formula; space group; system; functional; remark; result; experiment
SnPtS2Se2; C2/m; -; r²SCAN+rVV10; -; DOS within ~0.2 eV of E_F 0.039 states/eV per atom; -
PtSeTe; P3m1; under 1 GPa; PBE+D3(BJ); -; "DOS within ~0.2 eV of E_F 0.338 states/eV per atom; Fermi velocity averaged over the Fermi surface 5.273 10⁵ m/s"; -
IrCoAl2; P4/mmm; -; DFT (PBEsol); -; "DOS within ~0.2 eV of E_F 0.296 states/eV per atom; Fermi velocity averaged over the Fermi surface 4.173 10⁵ m/s; spin polarization P close to the Fermi level 19.87 %; max. atomic spin moment m_s 0.287 Bohr magnetons"; -
BaMoS3; P63/mmc; (11-20) in-plane biaxial strain of +1.6%; DFT (PBEsol); -; "DOS within ~0.2 eV of E_F 0.400 states/eV per atom; spin polarization P close to the Fermi level 63.54 %; max. atomic spin moment m_s 1.037 Bohr magnetons; E_strained − E_unstrained 3.907 meV per atom; average in-plane stress (σ_xx + σ_yy)/2 (tensile > 0) 1.877 GPa"; -
RbSn2PCl6; P4/mmm; -; SCAN; -; DOS within ~0.2 eV of E_F 1.407 states/eV per atom; -
hcp cadmium; P63/mmc; (10-10) in-plane biaxial strain of -3%; DFT (PBEsol); -; "DOS within ~0.2 eV of E_F 0.302 states/eV per atom; average in-plane stress (σ_xx + σ_yy)/2 (tensile > 0) -1.736 GPa"; -
TaMoN; P4/nmm; -; DFT (PBE); -; DOS within ~0.2 eV of E_F 0.264 states/eV per atom; -
iron monoaluminide; Pm-3m; -; DFT (r2SCAN); -; "DOS within ~0.2 eV of E_F 1.419 states/eV per atom; Fermi velocity averaged over the Fermi surface 2.942 10⁵ m/s; spin polarization P close to the Fermi level -71.05 %; max. atomic spin moment m_s 2.017 Bohr magnetons"; ordered moment = 0 μB (for Fe)
zirconium nitride; P63/mmc; (0001) in-plane biaxial strain of -1.5%; DFT (r2SCAN); -; DOS within ~0.2 eV of E_F 0.267 states/eV per atom; -
HfZrW2Mo2; Imm2; (001) in-plane biaxial strain of +0.75%; DFT (PBEsol); -; "DOS within ~0.2 eV of E_F 0.490 states/eV per atom; E_strained − E_unstrained 1.780 meV per atom; average in-plane stress (σ_xx + σ_yy)/2 (tensile > 0) 2.193 GPa"; -
Nb2AsP; Imm2; +0.8% biaxial strain in the (001) plane; vdW-DF-C09; doubtful; "DOS within ~0.2 eV of E_F 0.180 states/eV per atom; Fermi velocity averaged over the Fermi surface 3.096 10⁵ m/s"; -
purple plague (AuAl2); -; -; LDA (VWN)+SOC; -; "DOS within ~0.2 eV of E_F 0.296 states/eV per atom; Fermi velocity averaged over the Fermi surface 10.28 10⁵ m/s"; -
Cs3ErBr6; Fm-3m; -; DFT (PBEsol); -; "DOS within ~0.2 eV of E_F 0.838 states/eV per atom; spin polarization P close to the Fermi level -100 %; max. atomic spin moment m_s 2.743 Bohr magnetons"; -
LaHg2; P6/mmm; -; DFT (r2SCAN); -; "DOS within ~0.2 eV of E_F 0.742 states/eV per atom; Fermi velocity averaged over the Fermi surface 5.036 10⁵ m/s"; -
ruthenium tetraboride; Pnnm; -; DFT (r2SCAN); -; DOS within ~0.2 eV of E_F 0.219 states/eV per atom; -
Cu3Au5; I4/mmm; -2.4% uniaxial strain along [110]; DFT (PBEsol); -; "DOS within ~0.2 eV of E_F 0.276 states/eV per atom; E_strained − E_unstrained 1.773 meV per atom; σ_uniaxial (tensile > 0) -1.463 GPa"; -
PdNiSi2; P21/m; (001) in-plane biaxial strain of +0.75%; PW91; -; "DOS within ~0.2 eV of E_F 0.322 states/eV per atom; E_strained − E_unstrained 1.058 meV per atom; average in-plane stress (σ_xx + σ_yy)/2 (tensile > 0) 1.704 GPa"; -
GeSi3C3Sn; P3m1; -; DFT (r2SCAN); -; DOS within ~0.2 eV of E_F 0.157 states/eV per atom; -
hcp lithium metal; -; -; DFT (PBE); -; "DOS within ~0.2 eV of E_F 0.492 states/eV per atom; Fermi velocity averaged over the Fermi surface 7.642 10⁵ m/s"; -
nickel disilicide; Fm-3m; (001) in-plane biaxial strain of +1%; PW91; -; "DOS within ~0.2 eV of E_F 0.296 states/eV per atom; Fermi velocity averaged over the Fermi surface 6.736 10⁵ m/s"; -
TiSSe; P63mc; -; PBE+D3(BJ); -; DOS within ~0.2 eV of E_F 0.272 states/eV per atom; -
Pt3TeSe5; P3m1; -; DFT-LDA; -; DOS within ~0.2 eV of E_F 0.337 states/eV per atom; -
IrAuRuAl; Pmmm; under 9 GPa; DFT-LDA; -; "DOS within ~0.2 eV of E_F 0.762 states/eV per atom; Fermi velocity averaged over the Fermi surface 4.167 10⁵ m/s"; -
AuAg; P-6m2; -; WC; doubtful; DOS within ~0.2 eV of E_F 0.292 states/eV per atom; -
NbSiC2; P3m1; -; DFT (PBE); -; DOS within ~0.2 eV of E_F 0.387 states/eV per atom; -
CaCu5-type YCo5; -; -; DFT (PBE); -; "DOS within ~0.2 eV of E_F 1.592 states/eV per atom; spin polarization P close to the Fermi level -79.36 %; max. atomic spin moment m_s 1.527 Bohr magnetons"; ordered moment = 1.72 μB (for Co, polarized neutron diffraction)
TaPtS4; P2/m; under 1 GPa; rSCAN; -; DOS within ~0.2 eV of E_F 0.556 states/eV per atom; -
CaSrSn2Se6; P4/mmm; -; DFT (r2SCAN); -; "DOS within ~0.2 eV of E_F 0.459 states/eV per atom; relative total energy (Imm2 phase taken as zero) 243.9 meV per atom"; -
hexagonal close-packed rhodium metal; -; -; DFT (PBEsol); -; DOS within ~0.2 eV of E_F 1.718 states/eV per atom; -
CoCuAl; F-43m; -; DFT-LDA; -; "DOS within ~0.2 eV of E_F 0.908 states/eV per atom; Fermi velocity averaged over the Fermi surface 2.790 10⁵ m/s; max. atomic spin moment m_s 0.002 Bohr magnetons"; -
Nb3ZrCN3; Pm; +2.4% biaxial strain in the (001) plane, other dimensions held; DFT (PBEsol); -; "DOS within ~0.2 eV of E_F 0.429 states/eV per atom; E_strained − E_unstrained 27.14 meV per atom; average in-plane stress (σ_xx + σ_yy)/2 (tensile > 0) 16.05 GPa"; -
Sb2GaAs3; Imm2; in the In2GaAs3 lattice; DFT (r2SCAN); -; DOS within ~0.2 eV of E_F 0.495 states/eV per atom; -